Calculated properties

In the lab, GeO2 (P42/mnm) shows a band gap of 4.68 eV (rutile, 10 K, optical absorption).
Task: estimate the GW (G0W0@PBE) result for argutite (germania).
Answer: computed band gap E<sub>g</sub> 3.63 eV

Task: estimate the DFT-PBE result for La<sub>3</sub>N<sub>3</sub>O<sub>4</sub>Si<sub>2</sub> in Immm.
Answer: computed band gap E<sub>g</sub> 1.02 eV